First-principles data

Within DFT-r2SCAN, intermetallic GdCu4In [F-43m] is found to have a largest local moment of 7.07 μ_B, a magnetic polarization J of 0.00 T, a spin polarization ratio at the Fermi energy (absolute value) of 0.00 % and an energy change from FM to the most stable non-FM ordering of -8 meV per magnetic atom. In experiments on GdCu4In (F-43m), the ordered moment is 6.9 μB (for Gd, 2 K, hot-neutron powder diffraction).

Within DFT-r2SCAN, Au4BiP10 (gold bismuth phosphide) [R3m] is found to have a net magnetization of 0.00 Bohr magnetons per atom.

Ni2B (dinickel boride) [I4/mcm] was studied in DFT-r2SCAN, where its B0 equals 277 GPa. Experiment gives Ni2B (I4/mcm) a bulk modulus of 236.8 GPa (powder, high-pressure X-ray diffraction).

Mg2CdZnS4 (magnesium cadmium zinc sulfide) [Pmn21] was studied in DFT-r2SCAN, where its mass per unit volume equals 3.27 g/cm³, its energy relative to competing phases equals 18 meV atom⁻¹ and its atomisation energy per atom equals 3.49 eV/atom.

Within RPBE, the (101) surface of Ho2Ni3Si5 (holmium nickel silicide) [Ibam] (slab: large) is found to have a DFT (RPBE) adsorption energy for C* of 2.21 eV, a DFT (RPBE) adsorption energy for O* of -0.95 eV and a DFT-RPBE ΔΔE_ads(C − O) of 3.16 eV.

Within r2SCAN+rVV10, Reuss's bound at 300 K, HgZnTe2 (mercury zinc telluride) [P-4m2] is found to have a r2SCAN Reuss-averaged bulk modulus at room temperature of 46.3 GPa.

Within r2SCAN+rVV10, the (110) surface of Na2In2SiS6 [Cc] is found to have an E_surf of 0.46 J m⁻².

Within DFT-r2SCAN, intermetallic Fe3Ni4Ga [I4/mmm] is found to have an rms Fermi velocity of 4.64 10⁵ m/s, an a-axis plasma frequency of 4.82 eV, a ħω_p,b of 4.82 eV and a c-axis plasma frequency of 4.70 eV.

Within r2SCAN+U, Bi7Cu16NbO32 (bismuth copper niobium oxide) [C2] is found to have a formation energy from the elements of -1.07 eV/atom.

Within band alignment in G0W0 (on r2SCAN's bands), the (10-10) surface of GaAlN2 [P3m1] is found to have a G0W0 ionization potential of 7.19 eV and a depth of the G0W0 conduction band minimum below the vacuum level at the most stable surface of 2.45 eV.

Within DFT-r2SCAN, the (31-2) surface of Sc4HfN5 (scandium hafnium nitride) [C2/m] is found to have an electron work function of 2.31 eV.

The (-121) surface of Hg7In32TcSe24 (mercury indium technetium selenide) [P1] was studied in r2SCAN+rVV10 (remark: perhaps lowered by a distortion), where its E_surf equals 0.41 J m⁻².

Ba7Sr8Mg(O2)16 [P1] was studied in r2SCAN0, where its mass per unit volume equals 4.98 g/cm³ and its energy relative to competing phases equals 61 meV atom⁻¹.

Within DFT-r2SCAN, intermetallic LaRhPt2 [R-3m] is found to have a B0 of 170 GPa.

Within r2SCAN+rVV10, Zr2GeAsTe2 [P-4m2] is found to have an electronic density of states at the Fermi level N(EF) of 0.249 per eV per atom.

Within DFT-r2SCAN, intermetallic LiPdCd3 [Cmcm] is found to have an atomic volume of 17.9 Å^3/atom.

bcc iron was studied in r2SCAN with the RPA's correction, where its average vacancy-set energy with RPA correction equals 2.10 eV.

Within DFT-r2SCAN, Zr4CuSi (zirconium copper silicide) [P4/mcc] is found to have a B0 of 117 GPa.

Sr7Mn4O15 (strontium manganese oxide) [P21/c] was studied in r2SCAN+U+rVV10, where its calculated lowest direct bandgap equals 2.74 eV.

Within DFT-HSE06, Ba3InN (barium indium nitride) [P4/mbm] is found to have a calculated band gap Eg of 0.00 eV.

intermetallic HoHg3 [P63/mmc] was studied in DFT-r2SCAN, where its mass per unit volume equals 13.85 g/cm³, its energy relative to competing phases equals -45 meV atom⁻¹ and its electronic density of states at the Fermi level N(EF) equals 0.44 per eV per atom.

Within r2SCANh, GaHgSbTe [R3m] is found to have an atomic volume of 31.6 Å^3/atom.

ZnAg2SiSe3S [Cm] was studied in DFT-r2SCAN, where its formation energy from the elements equals -0.47 eV/atom.

Within DFT-r2SCAN, the (100) surface of FeAlSi (iron aluminum silicide) [I4mm] (remark: on (100), N next to Al, H to Fe) is found to have a dissociative adsorption barrier of gas-phase NH3 (r2SCAN) of 0.05 eV, a r2SCAN E_act for NH3_ads dissociation of 0.92 eV and a r2SCAN TS energy for NH3 dissociation relative to the gas-phase molecule and clean surface of 0.054 eV.